Computed values

| Formula | Space group | Case | Theory | Bulk modulus [GPa] | experimental value |
|---|---|---|---|---|---|
| AuAgTe4 | P2/c, No. 13 | - | r2SCAN0, Reuss's bound, as under hydrostatic pressure | 30 | bulk modulus = 41.1 GPa (low-pressure monoclinic P2/c, single crystal, 300 K, high-pressure XRD) |
| inverse spinel iron orthotitanate | Imma, No. 74 | - | DFT (PBEsol) | 176 | Fe2TiO4 (spinel, Fd-3m): bulk modulus = 121 GPa |
| Mn2BiO5 | Pbam, No. 55 | - | r2SCAN+rVV10, Reuss's bound, as under hydrostatic pressure | 149 | bulk modulus = 138 GPa (synchrotron powder XRD in diamond anvil cell) |
| BaMnF4 | Cmc21 | - | PBE, Reuss's bound, as under hydrostatic pressure | 50 | - |
| strontianite (strontium carbonate) | Pnma, No. 62 | - | revPBE+D3, Reuss's bound, as under hydrostatic pressure | 55 | bulk modulus = 58 GPa (strontianite, diamond-anvil direct volume measurement) |
| chalcopyrite zinc germanium arsenide | - | - | BLYP | 49 | - |
| powellite (calcium molybdate) | - | geometry: r2SCAN | RPA | 79 | bulk modulus = 82 GPa (high-pressure X-ray diffraction) |
| tetragonal Pb2CsBr5 | - | - | BEEF-vdW, Reuss's bound, as under hydrostatic pressure | 11 | bulk modulus = 11.5 GPa (tetragonal layered, high-pressure diffraction) |
| otavite (cadmium carbonate) | R-3c, No. 167 | - | optB88-vdW, Reuss's bound, as under hydrostatic pressure | 93 | bulk modulus = 97 GPa |
| cubanite (CuFe2S3) | Pnma | - | r2SCAN+rVV10 | 73 | bulk modulus = 55.3 GPa (cubanite, single crystal, isothermal, pressure derivative assumed 4, static compression) |
| C15 Mo2Zr | Fd-3m, No. 227 | - | DFT (PBEsol) | 202 | bulk modulus = 200.4 GPa |
| rhenium tetraboride | P63/mmc, No. 194 | - | DFT (PBE) | 310 | - |
| stibnite antimony sulfide | Pnma, No. 62 | - | MS2, Reuss's bound, as under hydrostatic pressure | 20 | bulk modulus = 27.2 GPa (300 K, synchrotron powder XRD) |
| ceria (cerium dioxide) | - | - | vdW-DF2 | 154 | bulk modulus = 230 GPa (fluorite) |
| Na2MgC2O6 | R-3, No. 148 | - | PBEsol, Reuss's bound, as under hydrostatic pressure | 66 | bulk modulus = 71.1 GPa (single crystal, synchrotron single-crystal XRD in a diamond-anvil cell to 13.7 GPa) |
| copper indium telluride | I-42d, No. 122 | - | BEEF-vdW | 38 | bulk modulus = 45.4 GPa |
| tetragonal barium tungstate | - | - | vdW-DF-cx | 62 | bulk modulus = 57 GPa |
| LuNi2B2C | I4/mmm | - | rev-vdW-DF2 | 196 | - |
| rutile cobalt fluoride | - | - | MS2 | 107 | bulk modulus = 102 GPa |
| RhCeAs | Pnma, No. 62 | - | SCAN, Reuss's bound, as under hydrostatic pressure | 104 | bulk modulus = 70 GPa (250 K, synchrotron powder XRD in a diamond anvil cell to 2.5 GPa) |
| kieserite-type FeSO4·H2O | - | - | HSE06, Reuss's bound, as under hydrostatic pressure | 44 | bulk modulus = 45 GPa (high-pressure diffraction) |
| body-centered cubic tungsten | - | - | optB86b-vdW | 319 | bulk modulus = 323.2 GPa (300 K) |
| cesium silver bismuth chloride double perovskite | Fm-3m, No. 225 | - | vdW-DF-cx | 29 | - |
| chalcopyrite ZnGeP2 | I-42d | - | PET-MAD, Reuss's bound at 300 K, on a structure that the potential relaxed and DFT didn't | 73 | bulk modulus = 79 GPa (energy-dispersive x-ray diffraction in a diamond anvil cell) |